* W₄Ta (R3̄m), +1% isotropic strain within the (112̄0) plane: r²SCAN density of states within about 0.2 eV of the Fermi level 0.362 states/eV per atom, energy relative to the unstrained cell 4.523 meV/atom, mean in-plane stress, positive in tension 4.594 GPa
* InNa₃I₃Cl₃ (P1): PET-OMAD-S (machine-learned potential) bulk modulus 18 GPa
* ilmenite-type SnZnO₃: HISS calculated smallest direct gap 4.473 eV [experiment: band gap 3.7 eV (powder, optical absorption)]
* GaAlN2 (I-42d), -1.5% biaxial strain in the (001) plane: r²SCAN volume 10.7 Å³/atom
* NbTiSiGe (Pmm2): PBEsol (remark: without LO-TO splitting) highest zone-center phonon 376 cm-1
* Al₆AgCuTa₄ (C2/m): r²SCAN density of states within about 0.4 eV of the Fermi level 0.387 states/eV per atom
* ZnSiAs₂ (Pna2₁): r²SCAN+D3(BJ) mean electronic relative permittivity 10.66, long-wavelength refractive index (mean over directions) 3.265 [experiment: ZnSiAs2 (I-42d): electronic permittivity 10.475 (along c); ZnSiAs2 (chalcopyrite, I-42d): refractive index 3.19 (at 10600 nm)]
* TaNbPd10 (C2/m): PET-OMat-S (machine-learned potential) lowest optical phonon at the zone centre (negative if imaginary) 70.25 cm⁻¹
* Sn₂VS₂Se₄ (P3m1): rev-vdW-DF2 magnetic moment 0.12 μB/atom
* MoTiSi₂C₄ (P3m1), P = 12 GPa: HSE06 (remark: without LO-TO splitting) highest zone-center phonon 852 cm-1
* Ge8S3SeTe4 (R-3m): r²SCANh calculated smallest direct gap 0.578 eV
* Sr₃S₂Se (P3̄m1): LDA hole mass (harmonic mean over directions) 0.470 m_e
* InRuSc₂ (P4/mmm), P = 3 GPa: r²SCAN lattice constant a 3.277 Å, lattice constant c 7.003 Å, density 6.751 g/cm³, mean distance to the nearest neighbour 2.834 Å, shortest distance from Ru to its first shell of neighbours 2.757 Å, longest distance from Ru to its first shell of neighbours 2.757 Å [experiment: InRuSc2 (P4/mmm) at ambient pressure: a = 3.303, c = 7.052 Å (293 K, diffraction)]
* AgTa (C2/m): HSE06 density of states within about 0.4 eV of the Fermi level 0.690 states/eV per atom, highest zone-centre vibration of the computed cell 179.1 cm⁻¹
* rock-salt InSe, ε_[001] = +1%, uniaxial: LDA calculated band gap 0.00 eV [experiment: unstrained InSe (phase not stated): band gap 1.32 eV (0 K)]
* RuWV₃Ta (Imm2): LDA calculated band gap 0.00 eV